Benchmark for C3H11IN2 (P21/c)

Volume: measured: 10.55 Å³/atom (100 K, diffraction) | calculated: r²SCAN+rVV10 9.87 Å³/atom